{"formula": "wurtzite AlSb", "sg": "P63mc", "case": "+0.5% biaxial strain in the (11-20) plane", "expt.": "unstrained AlSb (sphalerite, F-43m): band gap 1.6 eV (298 K)", "xc": "HSE", "calculated E_gap [eV]": 1.47}
{"formula": "LiBiI4", "sg": "Imma", "case": "-1% biaxial strain in the (001) plane", "xc": "r2SCAN+D3(BJ)", "calculated E_gap [eV]": 2.08}
{"formula": "monoclinic W₃MoGeSi₇", "sg": "Cm", "case": "ε_biax = +2.4% in the (001) plane", "xc": "r2SCAN+rVV10", "calculated E_gap [eV]": 0.00}
{"formula": "cubic MnRuPtGa", "sg": "F4̄3m", "xc": "r²SCAN", "calculated E_gap [eV]": 0.00}
{"formula": "tetragonal Sr₂Hf₂O₅Te", "sg": "I422", "case": "at a pressure of 2 GPa", "xc": "r2SCANh", "calculated E_gap [eV]": 2.80}
{"formula": "GeSi3", "sg": "P3m1", "case": "+2% biaxial strain in the (10-10) plane, other dimensions held", "xc": "GGA-PBE", "calculated E_gap [eV]": 0.31}
{"formula": "orthorhombic W₃MoSe₈", "sg": "Pmm2", "case": "uniaxially strained by +3.6% along [010], zero transverse strain", "xc": "HSE06@PBE", "calculated E_gap [eV]": 1.43}
{"formula": "tetragonal Pb₃Zr₂SnO₉", "sg": "P4/mmm", "case": "at a pressure of 3 GPa", "xc": "DFT-LDA", "calculated E_gap [eV]": 2.33}
{"formula": "monoclinic Cs₃BrI₂", "sg": "C2/m", "case": "at a pressure of 3 GPa", "xc": "GGA-PBEsol", "calculated E_gap [eV]": 3.76}
{"formula": "orthorhombic Ge₃Si₅", "sg": "Amm2", "xc": "GGA-PBE", "calculated E_gap [eV]": 0.40}
{"formula": "hexagonal ScAuC", "sg": "P6₃mc", "xc": "GGA-PBE", "calculated E_gap [eV]": 0.31}
{"formula": "Ba2ZrTiO6", "sg": "Fm-3m", "case": "at 10 GPa", "expt.": "Ba2ZrTiO6 (alloy, Pm-3m) at ambient pressure: band gap 3.3 eV (diffuse reflectance)", "xc": "r2SCAN0", "calculated E_gap [eV]": 5.05}
{"formula": "trigonal Sr₂CaO₃", "sg": "P3̄m1", "case": "ε_biax = -2.4% in the (0001) plane", "xc": "HSEsol", "calculated E_gap [eV]": 4.72}
{"formula": "RuCoNi2Si8", "sg": "R-3m", "xc": "GGA-PBE", "calculated E_gap [eV]": 0.00}
{"formula": "trigonal Ga₂AlB₃N₆", "sg": "P3m1", "xc": "GW (G₀W₀@PBEsol)", "calculated E_gap [eV]": 4.10}
{"formula": "Sr3Ti2PbO9", "sg": "P4/mmm", "xc": "revPBE+U", "calculated E_gap [eV]": 0.59}